Zr5Ni3 in P4/mmm (on the lattice of Ti5Ni3) was studied in DFT-PBEsol, where its density of states within about 0.2 eV of the Fermi level equals 0.830 states/eV per atom. Sc3Ru2Tl in P4/mmm (on the lattice of Sc3Ru2Al) was studied in DFT-PBEsol, where its density of states within about 0.2 eV of the Fermi level equals 0.412 states/eV per atom. Within DFT-PBEsol, Cs2Sb2STe3 in P1 is found to have a transverse speed of sound in a polycrystal of 1.041 km/s and an elastic Debye temperature of 99.86 K. α-Sr2VO4 (+2% biaxial strain in the (001) plane) was studied in PBEsol+DMFT, where its largest lasting moment of a d shell in the paramagnet equals 0.738 μB, its largest instantaneous moment of a d shell equals 1.574 μB and its mass enhancement of the quasiparticles equals 2.192. Within DFT (r2SCAN), RhPd3 in I4/mmm (on the lattice of RhCu3) is found to have a resistivity from phonons at 300 K (in the basal plane) of 6.465 μΩ cm, a resistivity from phonons at 300 K (along c) of 9.406 μΩ cm, an electron-phonon coupling constant λ of 0.318 and an electrons' mean free path at 300 K of 8.587 nm. Experiment gives Gd2O3 (Ia-3) a density of 7.61 g/cm³. Within DFT-PBEsol, Gd2O3 (gadolinium oxide) in R-3c is found to have a density of 8.050 g/cm³, a mean distance to the nearest neighbour of 2.262 Å, a lattice constant a of 5.860 Å, a lattice constant c of 15.09 Å and a mean distance from Gd to its 6 nearest neighbours of 2.317 Å. Within hybrid DFT (HSE06), V3WSi2 in Fmm2 is found to have a formation energy of -0.44 eV/atom. Within hybrid DFT (HSE06), PtCdAg2 in P-6m2 is found to have a density of states within about 0.2 eV of the Fermi level of 0.277 states/eV per atom and a mean Fermi velocity of 10.14 10⁵ m/s. Within SOGGA11, HfNb3Si2C6 in P3m1 is found to have a density of states within about 0.4 eV of the Fermi level of 0.396 states/eV per atom. Within PET-OMAD-S (machine-learned potential), PtPdAl2 in Fm-3m is found to have a lowest optical phonon at the zone centre (negative if imaginary) of 100.7 cm⁻¹. Within DFT-PBEsol, HfZr2Pt3Ga3 in Amm2 is found to have a lowest optical phonon at the zone centre (negative if imaginary) of 92.92 cm⁻¹. Mg2PbSiP4 in I-4 (on the lattice of Mg2PbSiAs4) was studied in DFT-PBEsol, where its lowest optical phonon at the zone centre (negative if imaginary) equals 90.57 cm⁻¹. Within DD-PBE0, InGa2P2Sb in Imm2 (-2.25% uniaxial strain along [010]) is found to have a calculated smallest direct gap of 0.620 eV. In the lab, unstrained SrO (Fm-3m) shows a band gap of 5.7 eV. rock-salt strontium oxide in Fm-3m (-0.8% uniaxial strain along [111]) was studied in DFT (r2SCAN), where its calculated band gap equals 3.78 eV. MgZrN2 in R-3m was studied in DFT-PBEsol, where its lowest optical phonon at the zone centre (negative if imaginary) equals 169.2 cm⁻¹, its mean lattice thermal conductivity at 300 K equals 17.15 W/(m K), its lattice thermal conductivity across the c axis at 300 K equals 19.84 W/(m K), its lattice thermal conductivity along the c axis at 300 K equals 11.77 W/(m K) and its mean lattice thermal conductivity at 300 K with a single isotope of each element equals 17.83 W/(m K). Within hybrid DFT (HSE06), In2C3N6 in C2/m is found to have a calculated band gap of 2.43 eV. Within r2SCAN+D3(BJ), SrMgZnAl2 in I-4m2 is found to have a calculated band gap of 0.00 eV. Within DFT (r2SCAN), SrRh2B2 in Fddd is found to have an electron-phonon coupling constant λ of 0.203 and an electrons' mean free path at 300 K of 11.68 nm. ZnAlSbTe in R3m (+2% uniaxial strain along [1-100]) was studied in DFT (r2SCAN), where its volume equals 29.3 Å³/atom. Zr2WIn in P4/mmm was studied in RPA@r2SCAN (remark: doubtful: it includes the strain energy of another functional's geometry), where its formation energy equals -0.15 eV/atom. Sr2Mg2SiGe in P4mm (-1.5% uniaxial strain along [110]) was studied in hybrid DFT (HSE06), where its volume equals 25.8 Å³/atom. BeNaAgSiSe4 in I-4 (-0.8% uniaxial strain along [110]) was studied in hybrid DFT (HSE06), where its calculated band gap equals 2.62 eV. Within DFT-PBEsol, DyTi2Co2 in I4/mmm (-1.5% uniaxial strain along [100]) is found to have a density of states within about 0.2 eV of the Fermi level of 2.390 states/eV per atom, a spin polarisation near the Fermi level of -63.55 %, a largest spin moment on one atom of 4.779 μB and an energy relative to the unstrained cell of 1.599 meV/atom. KIBr2 in R-3m was studied in DFT-PBEsol, where its static dielectric constant equals 5.9.